First-principles data

Calculations on strontium molybdate (SrMoO₄) [R3̄m, No. 166] with DFT (PBEsol) (remark: without LO-TO splitting) yield a top optical phonon of 787 cm⁻¹. Experimentally, SrMoO4 (I41/a) has a highest zone-centre phonon of 888 cm⁻¹ (spontaneous Raman). With r2SCAN-L, we obtain for ScTa₃Zr₂ [P6̄2m, No. 189] a volume of 21 Å³ per atom. With DFT (r2SCAN), we obtain for Zn3CdSSe2Te [P1] (+1.6% uniaxial strain along [001]) a lattice constant a of 5.810 Å, a lattice constant b of 5.815 Å, a lattice constant c of 7.199 Å, a density of 5.236 g/cm³, a mean distance to the nearest neighbour of 2.449 Å and a shortest distance from Zn to its first shell of neighbours of 2.360 Å. Calculations on ordered Cs₀.₅Rb₀.₅Cl [P4/mmm, No. 123] with PET-MAD-S 1.6+D3(BJ) (machine-learned potential) yield a bulk modulus of 19 GPa.